AgLiH₂O₂ [Pm], at 16 GPa
functional: PBEsol
length of lattice vector a: 3.223 Å
lattice constant b: 3.207 Å
lattice parameter c: 4.814 Å
density: 5.214 g/cm3
mean nearest-neighbour distance: 1.341 Å
shortest Li–X distance (X in the first shell): 1.874 Å

Sc3Fe2CoSn3 [P-62m]
functional: PBE
length of lattice vector a: 7.339 Å
lattice parameter c: 3.489 Å

K₂Ti₇V₂O₁₉ [C2/m]
functional: PBE+U
length of lattice vector a: 12.65 Å
lattice constant b: 3.836 Å
lattice parameter c: 15.73 Å
conventional unit cell angle β: 104.4 °

In2PAs [P3m1]
functional: PBE
length of lattice vector a: 4.284 Å
lattice parameter c: 7.041 Å
density: 4.979 g/cm3
mean nearest-neighbour distance: 2.608 Å

Ti3MoRuCo [P4mm]
functional: PBE
length of lattice vector a: 3.078 Å
lattice parameter c: 9.227 Å
density: 7.590 g/cm3
mean nearest-neighbour distance: 2.650 Å
shortest Mo–X distance (X in the first shell): 2.682 Å
longest Mo–X distance (X = first-shell neighbor): 2.707 Å

AgMg₂GaSe₄ [Pmn2₁], +1.2% biaxial strain in the (010) plane
functional: r2SCAN
length of lattice vector a: 8.557 Å
lattice constant b: 7.012 Å
lattice parameter c: 6.901 Å
density: 4.348 g/cm3
mean nearest-neighbour distance: 2.487 Å
shortest Mg–X distance (X in the first shell): 2.567 Å

GaAlAsSb [P3m1], -0.8% biaxial strain in the (0001) plane
functional: PBE
length of lattice vector a: 4.177 Å
lattice parameter c: 6.973 Å
density: 4.625 g/cm3
mean nearest-neighbour distance: 2.536 Å
shortest Al–X distance (X in the first shell): 2.529 Å
longest Al–X distance (X = first-shell neighbor): 2.701 Å

Cr₃PtN [Pm3̄m], spins ferromagnetic
functional: PBE
length of lattice vector a: 3.838 Å
density: 10.72 g/cm3
mean nearest-neighbour distance: 2.078 Å
expt.: Cr3PtN (Pm-3m): a = 3.879 Å (experimental column of Table 9.1)

Ti8C5 [R-3m]
functional: PBE
length of lattice vector a: 6.134 Å
lattice parameter c: 14.88 Å
density: 4.553 g/cm3
mean nearest-neighbour distance: 2.116 Å
expt.: a = 6.115, c = 14.9 Å (trigonal ordered)

pyrite-type SnO2 [Pa-3], +2% biaxial strain in the (111) plane
functional: PBE
length of lattice vector a: 5.219 Å
density: 7.049 g/cm3
mean nearest-neighbour distance: 2.113 Å
shortest O–X distance (X in the first shell): 2.100 Å
longest O–X distance (X = first-shell neighbor): 2.155 Å
strain along the (111) plane normal: -1.508 %
expt.: unstrained SnO2 (cassiterite, P42/mnm): density = 7.02 g/cm³ (specific gravity)

YSc₂N₃ [C2/m]
functional: LDA
length of lattice vector a: 16.79 Å
lattice constant b: 3.232 Å
lattice parameter c: 5.601 Å
density: 5.117 g/cm3
mean nearest-neighbour distance: 2.253 Å
conventional unit cell angle β: 109.5 °

CuNi₃Zn₄ [I4/mmm]
functional: r2SCAN
length of lattice vector a: 5.308 Å
lattice parameter c: 6.713 Å
density: 8.798 g/cm3
mean nearest-neighbour distance: 2.518 Å
shortest Cu–X distance (X in the first shell): 2.518 Å
longest Cu–X distance (X = first-shell neighbor): 2.654 Å